Computed values

We ran MACE-MPA-0 (machine-learned potential) on NbCrCSi (P4/mmm) and found that its volume per atom is 12.5 Å3/atom.
We ran DFT-PBEsol on L11 CoPt and found that its volume per atom is 13.1 Å3/atom. In experiments on CoPt (P4/mmm), the volume is 13.34 Å³/atom (diffraction).
We ran PET-OMat-S+D3(BJ) (machine-learned potential) on GeSi5N8 (I-4) (+1.6% biaxial strain in the (001) plane) and found that its volume per atom is 10.0 Å3/atom.
We ran DFT-PBE on Hg4GeS6 (#9) (ε_biax = -1.5% in the (001) plane) and found that its volume per atom is 24.9 Å3/atom.
When ZrCo6Ge6 (#191) is calculated with DFT-PBE, the volume per atom is 13.3 Å3/atom. Experimentally, it has a volume of 13.32 Å³/atom (diffraction).
We ran SevenNet-l3i5 (machine-learned potential) on ZrHfO4 (P21/m) and found that its volume per atom is 12.1 Å3/atom.
We ran DFT-PBE on Pt2Ge (#194) (at 15 GPa) and found that its volume per atom is 14.8 Å3/atom.
We ran optB88-vdW on Re2SeTe3 (#11) and found that its volume per atom is 25.8 Å3/atom.
When Hf2Zr5N7 (#12) (ordered C2/m structure with 48% unlike-atom pairs) is calculated with DFT-PBE, the volume per atom is 12.1 Å3/atom.
When Cd2AsF (#160) (at 2 GPa) is calculated with DFT (LDA) (remark: doubtful: it relaxed to a cell whose proportions differ from the given one's by over 8%), the volume per atom is 16.4 Å3/atom.
We ran DFT-PBEsol on KLiBi2O6 (R32) (at 12 GPa) and found that its volume per atom is 12.3 Å3/atom.
We ran PET-OMAD-S (machine-learned potential) on TiMoS5 (Pm) and found that its volume per atom is 21.8 Å3/atom.